DFT results

When 3R-copper indium oxide is calculated with PET-OMAD-S (machine-learned potential), the B_0 is 132 GPa.

When barium strontium lead bromide (BaSrPb2Br8) (space group P-1, #2) is calculated with DFT-LDA, the B_0 is 22 GPa.

When Hf2Ti2GeSi (space group P4mm) is calculated with MACE-MPA-0 (machine-learned potential), the B_0 is 150 GPa.

When InGa2Al2N5 (space group Imm2) is calculated with PET-OMAD-S (machine-learned potential), the B_0 is 174 GPa.

We ran r2SCAN meta-GGA on beta-tungsten monoboride and found that its B_0 is 360 GPa. Measurements on WB (I41/amd) find a bulk modulus of 381 GPa (powder, radial X-ray diffraction in a diamond anvil cell to 36 GPa).

When ZrSn2S4Se2 (space group Cm, #8) is calculated with PET-OMat-S+D3(BJ) (machine-learned potential), the B_0 is 31 GPa.

We ran DFT (PBEsol) on zirconium hafnium niobium nitride (Zr3Hf2NbN6) (space group P3m1, #156) and found that its B_0 is 283 GPa.

When In3Ga3As4Bi2 (space group P3m1, #156) is calculated with PET-MAD-S 1.6 (machine-learned potential), the B_0 is 50 GPa.

We ran rVV10 on SnPtS3Se (space group Cm, #8) and found that its B_0 is 40 GPa.

We ran DFT (PBEsol) on intermetallic SrPd3PtAg (space group R3m, #160) and found that its B_0 is 130 GPa.

When magnesium cadmium oxide (MgCdO2) (space group R3m, #160) is calculated with PET-MAD-S 1.6 (machine-learned potential), the B_0 is 111 GPa.

When intermetallic Ni2AgSn (space group Cmcm, #63) is calculated with MACE-MPA-0 (machine-learned potential), the B_0 is 118 GPa.